| compound | space group | case | experiment | functional | theoretical electronic band gap [eV] |
|---|---|---|---|---|---|
| cubic ordered Rb0.5K0.5CdF3 | Fm-3m | - | - | vdW-DF2 | 3.1 |
| CuAu-ordered GaP0.5As0.5 | P-4m2 | - | GaP0.5As0.5 (alloy, F-43m): band gap = 2.0 eV (300 K) | r2SCAN+D3(BJ) | 1.6 |
| tetragonal Sc3Si2N3O4 | I-4m2 | - | - | HSE | 2.7 |
| theta-Al2O3 | - | (001) plane strained biaxially by +0.8% | unstrained Al2O3 (θ, C2/m): band gap = 7.4 eV | HSE06@PBE | 6.4 |